Computed values

## monoclinic Hg2ZnTe3 in Cc
HSE06 hybrid DFT results
calculated least direct gap: 0.66 eV

## paraelectric barium monoaluminate
HSE06 hybrid DFT results
calculated least direct gap: 5.77 eV
experimental value: BaAl2O4 (P63): optical gap 6.5 eV (roughly, at 10 K, by ultraviolet excitation spectroscopy, on a powder)

## SrTa2N4 in Cmcm
HSE06 hybrid DFT results
calculated least direct gap: 1.42 eV

## Mg3Hg2Se5 in I-4m2
HSE06 hybrid DFT results
calculated least direct gap: 1.41 eV
density: 5.23 g/cm³
energy above competing phases: 9 meV/atom

## orthorhombic LaCrOS2 in Pnma
HSE06 hybrid DFT results
calculated least direct gap: 2.31 eV
calculated band gap with spin-orbit coupling: 2.05 eV

## monoclinic CdZn2S3 in Cc
HSE06 hybrid DFT results
calculated least direct gap: 2.78 eV
density: 4.34 g/cm³
energy above competing phases: 10 meV/atom

## chalcopyrite MgSnSb2
r²SCAN+rVV10 results
calculated least direct gap: 0.80 eV
calculated band gap with spin-orbit coupling: 0.62 eV

## Cu2BeGeTe4 in I-4
HSE06 hybrid DFT results
calculated least direct gap: 0.99 eV

## hexagonal yttrium indate in P63cm
r²SCANh results
calculated least direct gap: 3.71 eV
calculated band gap with spin-orbit coupling: 3.44 eV
density: 6.01 g/cm³
energy above competing phases: 2 meV/atom
experimental value: band gap 3.8 eV (powder, diffuse reflectance edge)

## tetragonal HgBeTe2 in I-42d
HSE06 hybrid DFT results
calculated least direct gap: 1.83 eV

## orthorhombic RbGe3As3 in Pnma
HSE06 hybrid DFT results
calculated least direct gap: 1.64 eV
density: 4.42 g/cm³
energy above competing phases: -10 meV/atom

## orthorhombic zinc(II) hydroxide in P212121
HSE06+D3 results
calculated least direct gap: 4.94 eV
density: 3.21 g/cm³
energy above competing phases: 11 meV/atom
experimental value: density 3.05 g/cm³ (288 to 298 K)